Simulation summary

- Nb$_2$Ti$_3$C$_2$N$_3$ (R3m, #160), +0.75% (0001) biaxial strain: DFT-PBE a 3.093 Å, lattice parameter c 37.67 Å, density ρ 6.313 g cm⁻³, mean NN distance 2.173 Å, shortest C–neighbor distance in the first coordination shell 2.155 Å, longest C–X distance (X = first-shell neighbor) 2.193 Å
- SnTiS$_4$ (P3m1, #156), -1.5% axial strain in the [11$\bar{2}$0] direction: PBE+D3(BJ) a 3.525 Å, lattice parameter c 11.52 Å, density ρ 3.987 g cm⁻³, mean NN distance 2.486 Å, shortest Sn–neighbor distance in the first coordination shell 2.535 Å, longest Sn–X distance (X = first-shell neighbor) 2.550 Å
- PdIr$_2$ (I4/mmm, #139), -0.8% (001) biaxial strain: DFT-PBEsol a 2.699 Å, lattice parameter c 11.65 Å, density ρ 19.21 g cm⁻³, mean NN distance 2.659 Å, shortest Pd–neighbor distance in the first coordination shell 2.699 Å, longest Pd–X distance (X = first-shell neighbor) 2.765 Å
- FeNi$_3$ (C2/m, #12), -0.5% (001) biaxial strain: DFT-PBE a 8.260 Å, unit-cell parameter b 2.487 Å, lattice parameter c 4.366 Å, density ρ 8.711 g cm⁻³, mean NN distance 2.487 Å, shortest Fe–neighbor distance in the first coordination shell 2.487 Å
- ordered Ga$_{0.75}$Al$_{0.25}$P$_{0.75}$As$_{0.25}$ (Cm, #8): DFT-PBE a 7.867 Å, unit-cell parameter b 7.868 Å, lattice parameter c 6.812 Å, density ρ 3.897 g cm⁻³, mean NN distance 2.394 Å, angle β between the conventional lattice vectors a and c 125.3 degrees
- ordered AlP$_{0.5}$As$_{0.5}$ (Cm, #8), +1% axial strain in the [100] direction: DFT-PBEsol a 13.19 Å, unit-cell parameter b 3.938 Å, lattice parameter c 6.805 Å, density ρ 3.053 g cm⁻³, mean NN distance 2.395 Å, shortest Al–neighbor distance in the first coordination shell 2.371 Å
- Sn$_3$MgO$_4$ (P4mm, #99), at p = 4 GPa: PBE+D3(BJ) a 3.839 Å, lattice parameter c 8.426 Å, density ρ 5.944 g cm⁻³, mean NN distance 2.130 Å, shortest Mg–neighbor distance in the first coordination shell 1.968 Å, longest Mg–X distance (X = first-shell neighbor) 1.968 Å
- B2 ruthenium aluminide (Pm$\bar{3}$m, #221), at p = 4 GPa: DFT-r2SCAN a 2.966 Å, density ρ 8.152 g cm⁻³, mean NN distance 2.568 Å, shortest Al–neighbor distance in the first coordination shell 2.568 Å, longest Al–X distance (X = first-shell neighbor) 2.568 Å, ΔV/V$_0$ -1.718 %; vs measured: RuAl (Pm-3m) at ambient pressure: a = 2.992 Å (quoted from Fleischer et al.); RuAl (B2, Pm-3m) at ambient pressure: density = 7.95 g/cm³
- AgLaSTe (P2$_1$/c, #14), -0.8% (010) biaxial strain: DFT-PBE a 6.661 Å, unit-cell parameter b 7.933 Å, lattice parameter c 7.729 Å, density ρ 6.636 g cm⁻³, mean NN distance 2.683 Å, shortest La–neighbor distance in the first coordination shell 2.944 Å
- β-copper pyrophosphate (C2/m, #12), at p = 6 GPa: DFT-PBEsol a 6.711 Å, unit-cell parameter b 8.037 Å, lattice parameter c 4.467 Å, density ρ 4.370 g cm⁻³, mean NN distance 1.596 Å, shortest O–neighbor distance in the first coordination shell 1.517 Å; vs measured: Cu2P2O7 (C2/c) at ambient pressure: density = 4.15 g/cm³
- HfSSe (P2/m, #10), +2.25% (100) biaxial strain: PBE+D3(BJ) a 5.887 Å, unit-cell parameter b 3.744 Å, lattice parameter c 6.470 Å, density ρ 6.745 g cm⁻³, mean NN distance 2.601 Å, shortest S–neighbor distance in the first coordination shell 2.561 Å
- tantalum arsenide (I4$_1$md, #109), +0.5% (001) biaxial strain: DFT-PBEsol a 3.449 Å, lattice parameter c 11.53 Å, density ρ 12.39 g cm⁻³, mean NN distance 2.598 Å, shortest As–neighbor distance in the first coordination shell 2.598 Å, longest As–X distance (X = first-shell neighbor) 2.614 Å; vs measured: unstrained TaAs (tetragonal I4_1md, I41md): a = 3.433, c = 11.633 Å (80 K, synchrotron powder XRD)